According to GGA-PBEsol, Hf1 Se4 Zr1 [I-4m2, #119] (under 1.5 GPa) (remark: without LO-TO splitting) has an ω_max(Γ) of 215 1/cm.
At the GGA-PBE level, CuPt-ordered Ga2PAs shows a formation energy from the elements of -0.4 eV per atom.
At the GGA-PBEsol level, Mo1 Nb1 O5 [Amm2, #38] ((010) plane strained biaxially by -1%) shows a volume of 13 A^3/atom.
According to MACE-MPA-0 (machine-learned potential), O6 Pb2 Re1 Ti1 [Fm-3m, #225] has a lowest optical phonon frequency at Γ (imaginary shown as negative) of -93.66 1/cm.
According to GGA-PBE, Au3 Ni5 [I4/mmm, #139] ((110) plane strained biaxially by -1%) has an electronic DOS in a window of about ±0.2 eV centered on the Fermi energy of 1.483 states/eV per atom, a near-E_F spin polarization of -73.24 %, a maximum local spin moment of 0.573 Bohr magnetons, a total energy per atom referenced to zero strain of 1.611 meV atom⁻¹ and a mean biaxial stress (tension positive) of -1.969 GPa.
At the PET-OMat-S (machine-learned potential) level, Lu2Ru3Fe3Si4 [P2/m] (remark: without LO-TO splitting) shows an ω_max(Γ) of 463 1/cm.
According to WC, Rh1 Ru3 [Pmm2, #25] has an electronic DOS in a window of about ±0.2 eV centered on the Fermi energy of 0.900 states/eV per atom and a ⟨v_F⟩ of 5.050 10⁵ m/s.
At the MACE-MPA-0 (machine-learned potential) level, Cr2 La1 O6 Y1 [R3, #146] shows a volume of 12 A^3/atom.
At the MACE-MPA-0 (machine-learned potential) level, N4 Ta1 Ti2 W1 [P3m1, #156] ((0001) plane strained biaxially by +1.5%) shows a volume of 10 A^3/atom.
According to PBE+U, VAlO3 [R-3] has a maximum local spin moment of 1.850 Bohr magnetons.
At the GGA-PBE level, Ga3 N8 Nb3 [Pm, #6] ((100) plane strained biaxially by -1%) shows a computed VBM–CBM gap of 1.5 eV.
At the r2SCAN meta-GGA level, defect chalcopyrite ZnGa2S4 [I-4] (-2% biaxial strain in the (001) plane) shows a volume of 20 A^3/atom.
At the MACE-MPA-0 (machine-learned potential) level, K2Si2O5 [I41/a] shows a bulk modulus B of 67 GPa.
According to PBE+D3(BJ), O1 Pb1 [P4/nmm, #129] (fixed SnO cell) (remark: without LO-TO splitting) has an ω_max(Γ) of 478 1/cm.
According to PET-OMat-S (machine-learned potential), Ag1 Pt3 [Cmmm, #65] (-1.5% [001] uniaxial strain) has a total energy per atom referenced to zero strain of 2.775 meV atom⁻¹ and an axial stress under uniaxial loading (tensile positive) of -3.914 GPa.
At the PET-MAD-S 1.6 (machine-learned potential) level, In1 N4 Sc1 Y2 [C2/m, #12] shows a Hill shear modulus of 104.5 GPa, an E_Hill of 259.8 GPa, a VRH Poisson's ratio of 0.242, an aggregate compressional wave velocity V_P of 7.076 km s⁻¹, a v_t (polycrystal) of 4.125 km s⁻¹ and a Debye temperature Θ_D from the average sound velocity of 575.0 K.
At the RPBE level, CrTaNbC3 [Amm2] (spins alternating (100) planes) (remark: doubtful: it includes the strain energy of another functional's geometry) shows a ΔE vs. ferromagnetic start of -36.69 meV per Cr atom.
At the DFT-LDA level, Cu2InAlO4 [C2/m] shows a computed E_g (direct) of 1.177 eV.
According to rev-vdW-DF2, Nb1 Te4 W1 [P-6m2, #187] ((0001) plane strained biaxially by -3%) has a volume of 25 A^3/atom.
According to GGA-PBEsol, Al7 Ga1 P8 [R3m, #160] ((11-20) plane strained biaxially by -1%) has a harmonic mean of the directional hole effective masses of 0.356 m₀, a total energy per atom referenced to zero strain of 2.303 meV atom⁻¹ and a mean biaxial stress (tension positive) of -1.777 GPa.
At the GGA-PBEsol level, Co1 Ni1 Ru1 [Cm, #8] (+2.4% (100) biaxial strain, out-of-plane dimension fixed) shows a net spin moment of 0.6 μB/atom.
At the GFN1-xTB (tight binding) level, r-BN [R3m, #160] shows a Hill shear modulus of 78.86 GPa, an E_Hill of 195.7 GPa, a C11 of 838.7 GPa, a C12 of 238.8 GPa, a C13 of 1.21 GPa and a C33 of 10.47 GPa. In the lab, BN (hexagonal, P63/mmc) shows a Young's modulus of 33.9 GPa (ceramic, 296 K, hot-pressed, anisotropic, perpendicular direction). In the lab, BN (zincblende, F-43m) shows a shear modulus of 399 GPa (single crystal, Brillouin scattering).
According to GW (G₀W₀@PBE), PbFCl-type ZrOS ((001) plane strained biaxially by -1%) has a computed VBM–CBM gap of 1.7 eV.
According to GGA-PBEsol, Ni1 Si2 [Fm-3m, #225] (-3% [001] uniaxial strain) has an electronic DOS in a window of about ±0.2 eV centered on the Fermi energy of 0.294 states/eV per atom, a ⟨v_F⟩ of 6.470 10⁵ m/s, a total energy per atom referenced to zero strain of 3.294 meV atom⁻¹ and an axial stress under uniaxial loading (tensile positive) of -2.777 GPa.